formula & space group & system & functional & result & lab value \\
\hline
InPt₂Ti₂Sb & #122 & - & HSE06 & formation energy from the elements -0.94 eV/atom & - \\
A15 IrCr₃ & - & +3% biaxial strain in the (001) plane & PBEsol & theoretical bandgap 0.00 eV & unstrained IrCr3 (Pm-3n): band gap 0 eV (a metal, no gap) \\
TlK₂CsCl₄ & #10 & - & LDA & formation energy from the elements -1.85 eV/atom & - \\
In₄N₃P & #8 & - & PBEsol & V/N 17.7 Å3/atom & - \\
FeNb2S6 & Cm & -0.8% uniaxial strain along [010] & HSE06+D3 & theoretical bandgap 1.81 eV & - \\
Ba2PtIrSb2 & P-6m2 & - & LDA & bulk modulus B0 76 GPa & - \\
TaGeNi₁₂Ga₂ & #139 & -3% biaxial strain in the (001) plane & PBEsol & mean density of states in a window of roughly ±0.4 eV centred on EF 0.756 states/eV per atom; ΔE vs. the undeformed cell 16.81 meV per atom; ⟨σ∥⟩ (tension positive) -8.768 GPa & - \\
La3Si4Sn2 & C2/m & - & r2SCAN & formation energy from the elements -0.58 eV/atom & - \\
PbSc₄AsTe₂ & #10 & - & r2SCAN & formation energy from the elements -1.23 eV/atom & - \\
alpha-krypton(II) fluoride & #139 & at 4 GPa & LDA & V/N 14.2 Å3/atom & - \\
AuCuFe2O4 & P-6m2 & -2.4% biaxial strain in the (0001) plane & r2SCAN & mean density of states in a window of roughly ±0.2 eV centred on EF 0.249 states/eV per atom; electron spin polarization in an energy window around EF -50.27 %; largest atomic spin magnetic moment 4.075 μB; ⟨σ∥⟩ (tension positive) -6.411 GPa & - \\
antiperovskite Ba3SnO & Pm-3m & at 6 GPa & WC & V/N 28.2 Å3/atom & Ba3SnO (Pm-3m) at ambient pressure: volume 32.34 Å³/atom (diffraction) \\
Hg₃CdS₂TeSe & #44 & Imm2 order with 100% unlike pairs & r2SCAN & calculated density 7.024 g/cm³; mean nearest-neighbour (NN) spacing 2.624 Å; lattice constant a 8.692 Å; b-axis lattice constant 8.714 Å; cell parameter along the c axis 12.30 Å & - \\
Mn3Ge & Pm-3m & +1.5% shear strain between [001] and [110] & PBEsol & mean density of states in a window of roughly ±0.2 eV centred on EF 1.127 states/eV per atom; mean carrier speed at the Fermi energy 1.855 10⁵ m/s; electron spin polarization in an energy window around EF 62.04 %; largest atomic spin magnetic moment 1.671 μB; ΔE vs. the undeformed cell 1.159 meV per atom; shear component of the stress tensor 2.116 GPa & Mn3Ge (P63/mmc): ordered moment 2.2 μB (for Mn, give or take 0.1, at 10 K, by polarised neutron diffraction, on a single crystal) \\
Ag₆Ni & #166 & - & PBEsol & formation energy from the elements 0.14 eV/atom & - \\
Ti₆O & #162 & -3.6% biaxial strain in the (11-20) plane, other dimensions held & HSE06 & theoretical bandgap 0.00 eV & - \\